{"compound": "HfO₂", "system": "sheet", "method": "optB88-vdW", "theoretical band gap [eV]": 5.09}
{"compound": "PbSnZr₂O₆", "space_group": "P4/mmm", "method": "DFT-PBEsol", "lattice constant a [Å]": 4.137, "lattice constant c [Å]": 8.274, "density [g/cm³]": 7.088, "mean distance to the nearest neighbour [Å]": 2.238}
{"compound": "ZnSnO₃", "space_group": "R32", "system": "+2.4% equibiaxial strain in (0001)", "method": "rigid-ion Morse (force field)", "energy relative to the unstrained cell [meV/atom]": 11.99, "mean in-plane stress, positive in tension [GPa]": 6.929}
{"compound": "Mn₅O₈", "space_group": "C2/m", "method": "DFT-PBEsol", "remark": "doubtful: this method may have relaxed the cell to another structure than the given one", "lattice constant a [Å]": 9.566, "lattice constant b [Å]": 5.658, "lattice constant c [Å]": 4.857, "density [g/cm³]": 5.152, "mean distance to the nearest neighbour [Å]": 1.886, "β of the conventional cell [°]": 99.16, "measured": "a = 10.372, b = 5.733, c = 4.86 Å (298 K, neutron powder diffraction, on the paper's own axes), density = 4.85 g/cm³ (monoclinic, 293 K)"}
{"compound": "Ca₂ZnN₂", "space_group": "I4/mmm", "method": "HSE06@PBE", "theoretical band gap [eV]": 1.81, "measured": "band gap = 1.6 eV (crystalline Ca2ZnN2, powder)"}
{"compound": "BaFe₂S₄", "space_group": "P6₃22", "method": "DFT-PBEsol", "largest spin moment on one atom [μB]": 2.669}
{"compound": "Mn₃TeO₆", "space_group": "R3̄", "method": "LAK", "remark": "not the ground state", "theoretical band gap [eV]": 0.58, "measured": "band gap = 2.6 eV (powder, UV-vis diffuse reflectance)"}
{"compound": "CaPbZr₂S₆", "space_group": "Pmm2", "method": "HSE06@PBE", "theoretical band gap [eV]": 1.84}
{"compound": "BaGd", "space_group": "Pm3̄m", "system": "+2% equibiaxial strain in (001)", "method": "DFT (LDA)", "remark": "doubtful", "density of states within about 0.2 eV of the Fermi level [states/eV per atom]": 3.455, "spin polarisation near the Fermi level [%]": -46.13}
{"compound": "Pt3Ga7", "space_group": "Im-3m", "method": "SevenNet-0 (machine-learned potential)", "energy of formation [eV per atom]": -0.53}
{"compound": "BaLaCuBO5", "space_group": "P4bm", "method": "DFT-r2SCAN", "density of states within about 0.4 eV of the Fermi level [states/eV per atom]": 0.098}
{"compound": "Ta₃NbO₁₀", "space_group": "Amm2", "system": "uniaxial [100] strain of +1.5%", "method": "DFT-PBEsol", "lattice constant a [Å]": 7.250, "lattice constant b [Å]": 7.157, "lattice constant c [Å]": 9.410, "density [g/cm³]": 5.412, "mean distance to the nearest neighbour [Å]": 1.869, "shortest distance from Nb to its first shell of neighbours [Å]": 1.854}
{"compound": "Na₅PF₂", "space_group": "P4/mmm", "system": "at 6 GPa", "method": "PBE+D3(BJ)", "remark": "doubtful", "density of states within about 0.2 eV of the Fermi level [states/eV per atom]": 0.101}
{"compound": "Rh", "space_group": "Fm3̄m", "method": "GFN1-xTB (tight binding)", "shear modulus (Hill average) [GPa]": 87.72, "Young's modulus (Hill average) [GPa]": 228.7, "elastic constant C11 [GPa]": 300.4, "elastic constant C12 [GPa]": 141.0, "elastic constant C44 [GPa]": 93.52, "Poisson's ratio (Hill average)": 0.304, "measured": "shear modulus = 153 GPa, Young's modulus = 386 GPa (fcc), C11 = 413 GPa (fcc, 300 K), C12 = 194 GPa (single crystal), C44 = 184 GPa (single crystal), Poisson's ratio = 0.27"}
{"compound": "Fe₂Pt₃Pd₃", "space_group": "P4mm", "method": "PW91", "density of states within about 0.2 eV of the Fermi level [states/eV per atom]": 0.982, "spin polarisation near the Fermi level [%]": -40.28, "largest spin moment on one atom [μB]": 3.205}
{"compound": "Li₅SbO₅", "space_group": "C2/m", "method": "SevenNet-l3i5 (machine-learned potential)", "lowest optical phonon at the zone centre (negative if imaginary) [cm⁻¹]": 156.7}
{"compound": "MgZrBi2", "space_group": "R-3m", "method": "DFT-PBEsol", "volume [Å³ per atom]": 26.8}
{"compound": "LiVS₂", "space_group": "C2/m", "method": "DFT-PBEsol", "mean distance from the V site to its 6 nearest neighbours [Å]": 2.379}
{"compound": "K₂PdCl₄", "space_group": "P4/mmm", "method": "optB88-vdW", "remark": "doubtful", "hole mass (harmonic mean over directions) [m_e]": 2.709}
{"compound": "CoZnO₂", "space_group": "P3m1", "system": "-3% equibiaxial strain in (0001)", "method": "rigid-ion Morse (force field)", "remark": "not the ground state", "volume [Å³ per atom]": 11.5}
{"compound": "Ag3BiO3", "space_group": "R3c", "method": "PBE+D3", "energy of formation [eV per atom]": -0.41}
{"compound": "TiAl", "space_group": "P2/m", "system": "+3% [001]/[010] shear strain", "method": "DFT-PBEsol", "theoretical band gap [eV]": 0.00, "measured": "unstrained TiAl (P4/mmm): band gap = 0 eV (metallic, no gap)"}
{"compound": "GeSi₅N₈", "space_group": "Pm", "method": "PET-MAD-S 1.6 (machine-learned potential)", "energy of formation [eV per atom]": -1.11}
{"compound": "CoNiGeSi", "space_group": "P2₁/m", "system": "uniaxial [001] strain of +2.25%", "method": "DFT-PBE", "longest distance from Si to its first shell of neighbours [Å]": 2.403}
{"compound": "B2PN", "system": "sheet", "method": "AM05", "theoretical smallest direct gap [eV]": 1.801}
{"compound": "LiAsNF", "space_group": "R3m", "method": "PBE+D3(BJ)", "energy of formation [eV per atom]": -1.16}
{"compound": "anti-Ruddlesden–Popper Ca₄As₂O", "space_group": "I4/mmm", "method": "DFT-PBEsol", "elastic constant C33 [GPa]": 116.7, "elastic constant C44 [GPa]": 38.40, "Poisson's ratio (Hill average)": 0.213, "longitudinal speed of sound in a polycrystal [km/s]": 5.861, "transverse speed of sound in a polycrystal [km/s]": 3.539, "elastic Debye temperature [K]": 414.3}
{"compound": "InAlN₂", "space_group": "P3m1", "system": "+4.5% equibiaxial strain in (0001)", "method": "DFT (LDA)", "theoretical band gap [eV]": 0.82, "measured": "Al0.5In0.5N (alloy, wurtzite, P63mc): optical gap = 2.56 eV (film, sputtered on sapphire, degenerate n-type 10^20-10^21 cm-3, Burstein-Moss shifted)"}
{"compound": "RbH₈ScN₄", "space_group": "P4/n", "system": "at the lattice parameters of RbH₈AlN₄", "method": "DFT-PBE", "theoretical smallest direct gap [eV]": 3.439}
{"compound": "Hf₂Ti₂C₃N", "space_group": "R3̄m", "method": "PET-OMat-S (machine-learned potential)", "elastic constant C44 [GPa]": 173.9, "Poisson's ratio (Hill average)": 0.209, "longitudinal speed of sound in a polycrystal [km/s]": 7.058, "transverse speed of sound in a polycrystal [km/s]": 4.282, "elastic Debye temperature [K]": 628.9}
{"compound": "TiIrO4", "space_group": "Cmmm", "system": "+1% uniaxial strain along [001]", "method": "DFT-PBE", "theoretical band gap [eV]": 0.00}
{"compound": "Hf₂ZrSiO₈", "space_group": "I4̄m2", "method": "DFT-PBEsol", "mean electron mass [electron masses]": 0.57}